Calculated properties

Cs2Se4Sn2Sr(010) surface (space group No. 12), film thickness 4.2 Å by DFT-HSE06 -> avg. NN distance rNN 2.817 Å, z_max − z_min of the slab's atomic positions 3.826 Å, separation of the closest pair of atoms 2.553 Å
BaLaNO(010) surface (space group No. 29), film thickness 8.6 Å by TASK (remark: doubtful: the result may have an error that comes from the set-up or the analysis) -> theoretical smallest direct gap 0.825 eV
MoVSe4 (space group P-6m2), neutral V-on-Mo antisite, 24-atom cell by rVV10 -> avg. 1NN radial relaxation around the defect (+ outward, − inward) -0.049 Å, max. displacement of host atoms 0.049 Å
Na4Se4Sn (space group No. 114) by DFT-HSE06 -> theoretical electronic band gap 2.50 eV; vs experimental value: Na4Se4Sn (tetragonal): band gap 2.17 eV (single crystal)
PdTa2(010) surface (space group No. 69), film thickness 12.8 Å by MACE-MPA-0 (machine-learned potential) -> surface energy 2.19 J m-2
FeLa2NaO6 (space group No. 148), Fe_La^×, supercell size: 30 atoms by DFT-r2SCAN -> avg. 1NN radial relaxation around the defect (+ outward, − inward) -0.116 Å, max. displacement of host atoms 0.538 Å
PtNi3GeSi3 (space group R3) by DFT-r2SCAN -> unit-cell edge length a 6.493 Å, length of lattice vector c 8.163 Å
α-O2Te(101) surface (space group No. 92), film thickness 4.1 Å by WC -> theoretical electronic band gap 2.03 eV; vs experimental value: bulk O2Te (P41212): band gap 3.58 eV (powder, 295 K, diffuse reflectance)
epsilon-InSe (space group P-6m2), Sr substituting for In (site 2 of 2), 1 in 16 by vdW-DF2 -> ΔE_sub -1.05 eV
BGa5N6 (space group No. 189) by RPA@r2SCAN (remark: doubtful: the cell and its end members may not have kept one structure) -> mixing enthalpy with respect to P-6m2 BN and P-6m2 GaN 135.4 meV atom⁻¹
Ti2NbRu6Al3 (space group P-3m1), (10-10) surface, 11.1 Å film by DFT-PBEsol -> N(E) within ~0.2 eV of EF 0.481 states/eV per atom
Au2HfZn(110) surface (space group No. 225), film thickness 9.2 Å by DFT-r2SCAN -> avg. NN distance rNN 2.775 Å, z_max − z_min of the slab's atomic positions 7.299 Å, separation of the closest pair of atoms 2.747 Å
As2TaW (space group No. 38) by MS-B86bl -> theoretical electronic band gap 0.00 eV
Mo3Ti(100) surface (space group No. 65), film thickness 9.4 Å by PET-MAD-S 1.6 (machine-learned potential) -> surface energy 3.08 J m-2
Sr2Ni3AuSb4 (space group C222) by DFT-PBEsol -> N(E) within ~0.4 eV of EF 0.488 states/eV per atom
Ga3InSe4Te2 (space group No. 8), In_i^×, supercell size: 30 atoms by DFT (LDA) -> theoretical E_gap (HOMO-LUMO) 0.000 eV
Hf2S2Se4Ta (space group No. 156) by rVV10 -> N(E) within ~0.4 eV of EF 0.300 states/eV per atom
O7PbTi3 (space group No. 11), Ti-site vanadium (site 3 of 3), substitution level 1/12 by DFT-PBEsol -> net μ_spin per cell 1 Bohr magnetons
GePdPt (space group No. 119), Co_Pt, 12.5% Co doping by DFT-r2SCAN -> N(E) within ~0.4 eV of EF 0.390 states/eV per atom
skutterudite BaGe12Pt4, Al_Pt, substitution level 1/8 by DFT-HSE06 -> N(E) within ~0.4 eV of EF 0.395 states/eV per atom
H4Li3NaSe4 (space group No. 3) by DFT-PBEsol -> transverse acoustic velocity vT in polycrystalline form 1.466 km s⁻¹, Debye temperature from elastic wave velocities 183.6 K
Ru2Si(001) surface (space group No. 12), film thickness 5.4 Å by DFT-HSE06 (remark: doubtful: it includes the strain energy of another functional's geometry) -> surface energy 2.56 J m-2
AlInMg4Pt2(11-20) surface (space group No. 187), film thickness 11.2 Å by DFT-r2SCAN -> workfunction 4.29 eV
HfSeTe (space group No. 12), H_i^×, supercell size: 36 atoms by r2SCAN+D3(BJ) -> max. displacement of host atoms 0.135 Å
LaRh9Sc2 (space group No. 12), Ni_Rh (12-fold site), substitution level 1/27 by HSE12 -> N(E) within ~0.4 eV of EF 0.549 states/eV per atom
AgH4WNS4 (space group I-4), Se substituting for N, 1 in 4 by vdW-DF (remark: doubtful: it includes the strain energy of another functional's geometry) -> ΔE_sub 3.45 eV
AuSbSe3Sr (space group No. 11), Y_Sr, substitution level 1/4 by OFR2 (remark: doubtful: it includes the strain energy of another functional's geometry) -> ΔE_sub -0.04 eV
CdFr2Se2 (space group No. 72), Al_Cd, substitution level 1/6 by r2SCAN+D4 (remark: doubtful: it includes the strain energy of another functional's geometry) -> ΔE_sub 0.54 eV
ScSbTe (space group Pnma) by DFT-r2SCAN -> V/N 25.6 Å^3/atom
BrCoSe (space group No. 12), sheet, 2-layer by r2SCAN+rVV10 -> me* 0.47 m₀
Fe2PtTa(100) surface (space group No. 119), film thickness 5.6 Å by TASK -> N(E) within ~0.2 eV of EF 0.867 states/eV per atom, spin polarisation near the Fermi level -49.41 %, largest local magnetic moment (spin contribution) 3.226 Bohr magnetons
Al5Co6Nb (space group No. 65), Nb_Al^× (site 3 of 3), supercell size: 36 atoms by DFT-PBEsol -> avg. 1NN radial relaxation around the defect (+ outward, − inward) 0.018 Å, max. displacement of host atoms 0.030 Å